Simulation summary

Q: What does hybrid DFT (HSE06) give for Sr4Bi6O13 in Amm2?
A: The calculated band gap is 3.17 eV.

Q: What does hybrid DFT (HSE06) give for trigonal La₂KPTe₂ in P3̄m1, trigonal?
A: The calculated band gap is 1.14 eV.

Q: What does hybrid DFT (HSE06) give for orthorhombic lead hafnate in Pbam, orthorhombic?
A: The calculated band gap is 3.75 eV.
In experiments on PbHfO3 (Pbam), the band gap is 3.4 eV (perovskite, optical measurement).

Task: estimate the DFT (r2SCAN) result for Nd9Pt26B10 in I4/mmm (remark: 4f levels left out).
Answer: calculated band gap 0.00 eV

Task: estimate the DFT (r2SCAN) result for hexagonal Zr₃PbN₂ in P6̄m2, hexagonal.
Answer: calculated band gap 0.00 eV

Q: What does r2SCAN+rVV10 give for MgAl2TeSe3 in Cm?
A: The calculated band gap is 1.96 eV.

Task: estimate the HSEsol result for triclinic InCd₈Ag₁₅Si₈Se₂₄S₈ in P1, triclinic.
Answer: calculated band gap 1.21 eV

Task: estimate the an optimally tuned hybrid with spin-orbit coupling result for monoclinic In₁₇AuSb₆S₃₆ in Pm, monoclinic.
Answer: calculated band gap 1.89 eV

Task: estimate the DFT (r2SCAN) result for Ta6In3C4 in P-6m2.
Answer: calculated band gap 0.00 eV

Q: What does hybrid DFT (HSE06) give for ScAlTiO5 in Pnma?
A: The calculated band gap is 4.85 eV.

Task: estimate the G0W0 with spin-orbit coupling result for Cs9PTe3 in Pm-3m.
Answer: calculated band gap 1.56 eV

Task: estimate the DFT (r2SCAN) result for Al8F25 in P-42m.
Answer: calculated band gap 4.69 eV

Q: What does r2SCAN+rVV10 give for tetragonal Bi₂CuHf₂ in I4/mmm, tetragonal?
A: The calculated band gap is 0.00 eV.

Q: What does hybrid DFT (HSE06) give for tetragonal TaAlAgLaO₆ in P4/nmm, tetragonal?
A: The calculated band gap is 4.52 eV.

Q: What does hybrid DFT (HSE06) give for Be2AlSbTe2 in Cmc21?
A: The calculated band gap is 2.14 eV.

Task: estimate the hybrid DFT (HSE06) result for pyrochlore V₂Lu₂O₇ in Fd3̄m, cubic.
Answer: calculated band gap 2.06 eV